DFT results

ScGa2AlSb4 in C2/m by r2SCAN => average volume per atom 24.4 Å³ per atom
rhombohedral Ba2CoGa in R3m, uniaxial strain ε = -0.5% along [11-20] by r2SCAN => average volume per atom 35.6 Å³ per atom
monoclinic Bi2S2Te in C2/m by rev-vdW-DF2 => average volume per atom 29.3 Å³ per atom
BiAlO3 in Cm by LDA => average volume per atom 11.4 Å³ per atom
hexagonal AuCuAl2O4 in P-6m2 by LDA+U => average volume per atom 10.3 Å³ per atom
YAl3C3 in P63/mmc by PET-MAD-S 1.6 (machine-learned potential) => average volume per atom 12.6 Å³ per atom
Rb2SbF5 in Cmcm by PET-MAD-S 1.6 (machine-learned potential) => average volume per atom 18.6 Å³ per atom
monoclinic Sr4As2ClBr in P2/m, (100) biaxial strain, ε = +1% by rev-vdW-DF2 => average volume per atom 32.4 Å³ per atom
hexagonal VS in P-6m2 by LDA => average volume per atom 12.4 Å³ per atom; vs experiment: VS (P63/mmc): volume = 14.21 Å³/atom (diffraction)
tetragonal NbCoPtSi2 in I-4m2 by PBEsol => average volume per atom 13.8 Å³ per atom
GaAlP2 in P2/m by PBEsol+D4 => average volume per atom 20.2 Å³ per atom
SrCaO2 in I41/amd by PBEsol => average volume per atom 15.2 Å³ per atom
Ir2Si3 in P-3m1 by HSEsol => average volume per atom 14.1 Å³ per atom
orthorhombic LuCoC2 in Amm2 by r2SCAN+SOC => average volume per atom 11.3 Å³ per atom
Cu2O in Pn-3m by HSE06 => average volume per atom 13.1 Å³ per atom; vs experiment: volume = 12.96 Å³/atom (diffraction)
tetragonal V4NbSi4 in I4/m by PET-OMat-S (machine-learned potential) => average volume per atom 14.4 Å³ per atom
Ba10CaLa in I4/mmm by r2SCAN+SOC => average volume per atom 59.8 Å³ per atom
orthorhombic Ag2SbOF5 in Imm2 by HSE06 => average volume per atom 19.8 Å³ per atom
orthorhombic W2PtIr in Amm2 by r2SCAN+SOC => average volume per atom 15.1 Å³ per atom
monoclinic Cd3ZnSe3Te in Pm by Stillinger-Weber (force field) => average volume per atom 27.9 Å³ per atom
rhombohedral Al5N2PAs2 in R3m by PET-OMAD-S+D3(BJ) (machine-learned potential) => average volume per atom 16.4 Å³ per atom
orthorhombic Cu2SnTe3 in Imm2, at p = 1.5 GPa by PBEsol => average volume per atom 27.2 Å³ per atom
cubic VNi in Pm-3m by HSE06 (remark: doubtful) => average volume per atom 12.6 Å³ per atom
hexagonal BAs in P6_3/mmc by GFN1-xTB (tight binding) (remark: doubtful: it relaxed to a cell whose proportions differ from the given one's by over 8%) => average volume per atom 11.5 Å³ per atom; vs experiment: BAs (F-43m): volume = 13.63 Å³/atom (diffraction)
orthorhombic MnPt2 in Immm by r2SCAN (remark: not the ground state) => average volume per atom 15.1 Å³ per atom
orthorhombic LaIr in Cmcm by vdW-DF-cx => average volume per atom 23.3 Å³ per atom
InBiS2 in R-3m by r2SCAN => average volume per atom 26.2 Å³ per atom
trigonal SrNiSO6 in P312 by r2SCAN => average volume per atom 11.4 Å³ per atom
MoSi2-type Au2Al by PET-OMat-S (machine-learned potential) => average volume per atom 16.7 Å³ per atom
trigonal MgZn2SeTe2 in P3m1 by PBEsol => average volume per atom 27.5 Å³ per atom
tetragonal CaO2 in I4_1/amd by PBEsol => average volume per atom 16.5 Å³ per atom
tetragonal HgCdC4N4S4 in I-4 by r2SCAN+SOC => average volume per atom 20.5 Å³ per atom